{"compound": "cubic PbCaFeNbO6", "space_group": "F-43m, no. 216", "method": "GGA-PBE", "remark": "not the ground state; doubtful", "net spin moment [μB/atom]": 0.49}
{"compound": "monoclinic VFeP2S6", "space_group": "C2, no. 5", "system": "at 4 GPa", "method": "GGA-PBEsol", "net spin moment [μB/atom]": 0.10}
{"compound": "cubic VAg3", "space_group": "Pm-3m, no. 221", "method": "r²SCAN", "net spin moment [μB/atom]": 0.93}
{"compound": "tetragonal NbTiO4", "space_group": "P4/mmm, no. 123", "system": "-0.8% uniaxial strain along [001]", "method": "GGA-PBEsol", "net spin moment [μB/atom]": 0.16}
{"compound": "gamma-TiFeH2", "space_group": "Cmmm, no. 65", "system": "-1.6% biaxial strain in the (001) plane", "method": "GGA-PBE", "net spin moment [μB/atom]": 0.00}
{"compound": "Hf2WTiO8", "space_group": "Pm", "method": "GGA-PBEsol", "net spin moment [μB/atom]": 0.06}
{"compound": "hexagonal NbMnFe4", "space_group": "P63mc, no. 186", "method": "GGA-PBEsol", "net spin moment [μB/atom]": 1.28}
{"compound": "CuAuO2", "space_group": "R-3m", "system": "at 8 GPa", "method": "GGA-PBE", "remark": "doubtful", "net spin moment [μB/atom]": 0.28}
{"compound": "hexagonal Gd5Ga3B", "space_group": "P63/mcm, no. 193", "method": "PBE+U", "net spin moment [μB/atom]": 4.15}
{"compound": "orthorhombic CaCoSb", "space_group": "Pmc21, no. 26", "method": "GGA-PBE", "net spin moment [μB/atom]": 0.00}
{"compound": "orthorhombic Fe7Pt8Ni", "space_group": "Cmmm, no. 65", "system": "-2% biaxial strain in the (001) plane", "method": "GGA-PBEsol", "net spin moment [μB/atom]": 1.44}
{"compound": "tetragonal HfVO4", "space_group": "P-4m2, no. 115", "method": "vdW-DF", "net spin moment [μB/atom]": 0.17}
{"compound": "VPd3Ni2SiGe2", "space_group": "Pm", "method": "revPBE", "net spin moment [μB/atom]": 0.19}
{"compound": "cubic Ba2ZrRuO6", "space_group": "Fm-3m, no. 225", "system": "-2% biaxial strain in the (001) plane", "method": "GGA-PBEsol", "net spin moment [μB/atom]": 0.20}
{"compound": "orthorhombic EuCoTl", "space_group": "Pnma, no. 62", "method": "PBE+U", "net spin moment [μB/atom]": 2.06}
{"compound": "rhombohedral Ru2Ir2Co", "space_group": "R3m, no. 160", "system": "+4.5% uniaxial strain along [0001]", "method": "GGA-PBEsol", "net spin moment [μB/atom]": 0.31}
{"compound": "hexagonal CoNi", "space_group": "P63/mmc, no. 194", "measured": "CoNi (alloy, Fm-3m): saturation moment per atom = 1.235 μB (magnetic induction)", "method": "WC", "net spin moment [μB/atom]": 1.16}
{"compound": "CrAlO2Cl2", "space_group": "Pmm2", "system": "+3% uniaxial strain along [010]", "method": "HSE", "net spin moment [μB/atom]": 0.50}
{"compound": "hexagonal MnTe (manganese monotelluride)", "space_group": "P63/mmc, no. 194", "system": "+3.38% shear strain between [0001] and [11-20]", "method": "GGA-PBEsol", "net spin moment [μB/atom]": 0.00}
{"compound": "trigonal YScTi2O6", "space_group": "P-3m1, no. 164", "method": "GGA-PBEsol", "net spin moment [μB/atom]": 0.11}
{"compound": "tetragonal CeLaSb2Te2", "space_group": "P4mm, no. 99", "system": "-1.5% uniaxial strain along [100]", "method": "r²SCAN", "net spin moment [μB/atom]": 0.12}
{"compound": "monoclinic Co6Pd", "space_group": "C2/m, no. 12", "system": "-2% biaxial strain in the (100) plane", "method": "GGA-PBE", "net spin moment [μB/atom]": 1.46}
{"compound": "tetragonal Pb2RuSnO6", "space_group": "I4/m, no. 87", "method": "GGA-PBEsol", "net spin moment [μB/atom]": 0.20}
{"compound": "FeIr2Ni", "space_group": "P4/mmm", "method": "vdW-DF-C09", "remark": "not the ground state", "net spin moment [μB/atom]": 0.84}
{"compound": "PbFe2SnO6", "space_group": "Fm-3m", "method": "LDA", "net spin moment [μB/atom]": 0.60}
{"compound": "tetragonal Fe6Co6PtNi", "space_group": "P4mm, no. 99", "system": "+1% biaxial strain in the (100) plane", "method": "r²SCAN", "net spin moment [μB/atom]": 2.15}
{"compound": "orthorhombic MnFeCo2Ni4", "space_group": "Pmm2, no. 25", "method": "GGA-PBE", "net spin moment [μB/atom]": 1.28}
{"compound": "VPtSe4", "space_group": "C2/m", "method": "optB88-vdW", "net spin moment [μB/atom]": 0.20}
{"compound": "CuSeO4", "space_group": "Cmcm", "system": "+0.75% uniaxial strain along [100]", "method": "GGA-PBEsol", "net spin moment [μB/atom]": 0.17}
{"compound": "Fe4Ni", "space_group": "Fmmm", "measured": "Fe0.8Ni0.2 (alloy): saturation moment per atom = 2.22 μB", "method": "GGA-PBE", "net spin moment [μB/atom]": 1.97}
{"compound": "half-Heusler MnPtSn", "space_group": "F-43m", "system": "+2% biaxial strain in the (111) plane, other dimensions held", "measured": "unstrained MnPtSn (F-43m): saturation moment per atom = 1.17 μB (ground state)", "method": "GGA-PBE", "net spin moment [μB/atom]": 1.22}
{"compound": "ThCo5", "space_group": "P6/mmm", "measured": "saturation moment per atom = 0.783 μB (0 K)", "method": "optB86b-vdW", "net spin moment [μB/atom]": 0.98}